Computed values

## Cs2AgBiCl6 double perovskite in Fm-3m
GGA-PBE results
C$_{33}$: 33.0 GPa
C$_{44}$: 7.5 GPa
C$_{66}$: 7.5 GPa
experiment: C44 = 8.55 GPa (single crystal, 293 K, Brillouin light scattering)

## pyrochlore Y2Ti2O7 in Fd-3m
r2SCAN0 results
C$_{33}$: 390 GPa
C$_{44}$: 115 GPa
C$_{66}$: 115 GPa
experiment: C44 = 97.2 GPa (at room temperature, by resonant ultrasound spectroscopy, on a single crystal)

## HfGeO$_4$ in I4$_1$/a
r2SCAN0 results
C$_{33}$: 370 GPa
C$_{44}$: 94.2 GPa
C$_{66}$: 127 GPa

## α-Mg3Bi2 in P-3m1
AM05 results
C$_{33}$: 68.9 GPa
C$_{44}$: 15.5 GPa
C$_{66}$: 14.5 GPa